Simulation summary

According to AM05, AgInSn in Ima2 has a calculated band-gap energy of 0.00 eV.
According to AM05, In4BP5 in R3m has a calculated band-gap energy of 0.00 eV.
At the HSE06 level, SrSbBiO6 in P312 (-3% uniaxial strain along [11-20]) shows a calculated band-gap energy of 3.43 eV.
At the HSE06 level, B4N2PAs in R3m (-1.5% uniaxial strain along [0001], other dimensions held) shows a calculated band-gap energy of 0.76 eV.
According to DD-r2SCANH, RbKZnSn in P21/m has a calculated band-gap energy of 0.91 eV.
At the HSE06 level, Cs2POF5 in I4mm shows a calculated band-gap energy of 6.35 eV.
According to AK13, PdSeO3 in P21/m (-2.4% biaxial strain in the (001) plane, other dimensions held) has a calculated band-gap energy of 1.30 eV. In experiments on PdSeO3 (P21/m), the optical gap is 2.71 eV (nanostructure, 2 layers, UV-vis absorption).
At the HSE06 level, Zr6Al3CN2 in C2/m shows a calculated band-gap energy of 0.00 eV.
At the r²SCAN level, Mg2HfZrN4 in P2/m (+3.6% biaxial strain in the (010) plane) shows a calculated band-gap energy of 1.36 eV.
According to WC, K2NiF4-type Ba2ZrO4 has a calculated band-gap energy of 3.06 eV.
At the HISS level, Ir5Al4Ge in P4/mmm (+2% uniaxial strain along [110]) shows a calculated band-gap energy of 0.00 eV.
According to HSE06, PdCuGa2 in P4/mmm (on the lattice of PdCuAl2) has a calculated band-gap energy of 0.00 eV.
At the HSE06 level, Cu3N in Pm-3m (+3% uniaxial strain along [111]) shows a calculated band-gap energy of 0.91 eV. Experiment gives unstrained Cu3N (anti-ReO3, Pm-3m) an optical gap of 1.92 eV (UV-vis absorption).
At the HSE06 level, Cu2Pb3GeAs6 in P1 shows a calculated band-gap energy of 0.00 eV.
At the LDA level, SrCo3Ga2 in P6/mmm shows a calculated band-gap energy of 0.00 eV.
According to RS-DDH, fluorite CaF2 has a calculated band-gap energy of 12.20 eV. Experimentally, it has a band gap of 12.0 eV (298 K).